* Sn3PbO4, 2D sheet: DFT (PBE) calculated VBM–CBM gap 2.8 eV
* Zn2SSe (space group P-4m2), -1.5% axial strain in the [100] direction: SevenNet-l3i5 (machine-learned potential) mean atomic volume 22 Å³ per atom
* PdFeCoNi (space group Pmm2): MACE-MPA-0 (machine-learned potential) mean atomic volume 13 Å³ per atom
* SnSi4 (space group R-3m): PET-OMAD-S (machine-learned potential) formation enthalpy 0.1 eV per atom
* h-BN (space group P63/mmc), -1.5% uniaxial strain along [0001]: DFT-LDA (remark: doubtful) hole eff. mass (directional harmonic avg.) 0.980 mₑ
* B5P3As2 (space group R3m), biaxially strained by +1% in the (0001) plane: MACE-MPA-0 (machine-learned potential) mean atomic volume 13 Å³ per atom
* BaCo2CN (space group Fmmm), biaxially strained by -1.5% in the (001) plane: DFT (PBEsol) calculated VBM–CBM gap 0.0 eV
* BiSb3SeTe5 (space group Cm): DFT-LDA mean atomic volume 31 Å³ per atom
* spinel Y2CdS4 (space group Fd-3m), at 1 GPa: PBE0@PBE calculated smallest direct gap 2.823 eV
* InGa3AlAs5 (space group C2), C2 site ordering, fraction of unlike pairs = 50%: HSEsol calculated VBM–CBM gap 1.2 eV
* Al4HfZrC5 (space group R3m), biaxially strained by -1% in the (11-20) plane: DFT (PBE) unit cell dimension a 3.322 Å, unit-cell parameter c 40.66 Å, ρ 5.570 g/cm3, average nearest-neighbour interatomic distance 2.076 Å, distance from carbon to the closest atom in its first coordination shell 1.933 Å, d_max from C to its first coordination shell 2.380 Å
* cubic TiC: AM05 isotropic Poisson ratio (VRH) 0.212, isotropic aggregate VP 10.23 km/s, transverse elastic wave velocity in the polycrystal 6.186 km/s, Debye temperature (elastic) 947.7 K [expt.: Poisson's ratio = 0.188 (298 K), longitudinal speed of sound = 10.09 km/s (ceramic, 96% dense, pulse-echo ultrasonic), transverse speed of sound = 6.1 km/s (ceramic, 96% dense, pulse-echo ultrasonic), Debye temperature = 923 K]
* TaPt2Te6 (space group C2/m): r2SCAN+D3(BJ) density of electronic states g(E) within roughly 0.2 eV on either side of the Fermi level 0.449 states/eV per atom
* RbF (space group Fm-3m), at the lattice parameters of CsF: HSE06@PBE calculated VBM–CBM gap 6.8 eV [expt.: unstrained RbF (NaCl structure, Fm-3m): band gap = 10.3 eV]
* SnSiO4 (space group Cc): r2SCAN+rVV10 calculated smallest direct gap 3.476 eV
* Zn2Mn3O5 (space group I4/mmm): MACE-MPA-0 (machine-learned potential) arithmetic mean of the Voigt and Reuss shear moduli 53.11 GPa, VRH-averaged elastic modulus E 143.9 GPa, C11 247.4 GPa, C12 99.49 GPa, C13 142.8 GPa, C33 216.6 GPa
* HfTaO4 (space group R-3m), -1.5% axial strain in the [0001] direction: PET-MAD-S 1.6 (machine-learned potential) mean atomic volume 10 Å³ per atom
* Pt3Bi2Se2 (space group I213), +2% axial strain in the [110] direction: SevenNet-0 (machine-learned potential) strain energy -2.544 meV/atom, uniaxial stress (tension positive) 0.315 GPa
* CaAl2ZrO6 (space group Imm2): MACE-MPA-0 (machine-learned potential) formation enthalpy -3.2 eV per atom
* CsCl-type RuSi (space group Pm-3m): PBE+SOC density of electronic states g(E) within roughly 0.2 eV on either side of the Fermi level 0.117 states/eV per atom
* Co2PAs (space group Pmc21), -3.6% biaxial strain in the (001) plane, other dimensions held: DFT (PBEsol) (remark: doubtful) strain energy 47.34 meV/atom
* orthorhombic SiSe2 (space group Ibam), biaxially strained by +1.5% in the (100) plane: r2SCAN+D3(BJ) (remark: without LO-TO splitting) maximum zone-center phonon frequency (no LO-TO splitting) 502 cm-1 [expt.: unstrained SiSe2 (bulk chain structure of edge-sharing tetrahedra, Ibam): highest zone-centre phonon = 515 cm⁻¹ (Raman)]
* hcp W: DFT (PBE) ρ 18.50 g/cm3, average nearest-neighbour interatomic distance 2.776 Å, unit cell dimension a 2.776 Å, unit-cell parameter c 4.946 Å, mean distance d_avg of the 12 nearest atoms from the W site 2.862 Å [expt.: W (Im-3m): density = 19.3 g/cm³ (bulk)]
* In2Al2AsSb3 (space group R3m): PET-OMAD-S (machine-learned potential) formation enthalpy -0.1 eV per atom
* In2AlAs3 (space group I-4m2), -3% axial strain in the [110] direction: rev-vdW-DF2 strain energy 3.726 meV/atom, uniaxial stress (tension positive) -1.423 GPa
* BaSrZrTiO6 (space group Pmm2): MACE-MPA-0 (machine-learned potential) mean atomic volume 14 Å³ per atom
* ZrO2 (space group Pca21): DFT (PBEsol) (remark: without LO-TO splitting) maximum zone-center phonon frequency (no LO-TO splitting) 711 cm-1 [expt.: ZrO2 (monoclinic, P21/c): highest zone-centre phonon = 757 cm⁻¹ (highest Raman-active mode, Raman spectroscopy)]
* Ni3Pd (space group Cmmm), P = 8 GPa: DFT (PBE) mean carrier speed at the Fermi energy 2.921 10⁵ m/s, spin polarisation of the electronic states near the Fermi level -63.97 %, maximum local spin moment 0.665 Bohr magnetons
* Au4PbSiP2As2 (space group Amm2): PET-OMat-S (machine-learned potential) lowest ω_opt(Γ) (< 0 if imaginary) -55.10 cm-1
* MnFeC2O6 (space group R-3), biaxially strained by +1.5% in the (0001) plane: DFT (PBE) relative change in the (0001) interplanar spacing -1.524 %
* HgZnSTe (space group R3m), P = 2 GPa: DFT-LDA mean atomic volume 25 Å³ per atom
* Hg3Zn3SeTe5 (space group P3m1), biaxially strained by +1% in the (0001) plane: DFT (r2SCAN) relative change in the (0001) interplanar spacing -0.656 %